Computed values

double perovskite MnNiLu2O6
functional: r2SCAN+U
magnetic moment per atom: 0.50 μB per atom
experiment: saturation moment per atom 0.52 μB (2.5 K, magnetometry)

TiScMgS4 (space group Imma, No. 74)
functional: r2SCAN
formation energy from the elements: -1.81 eV/atom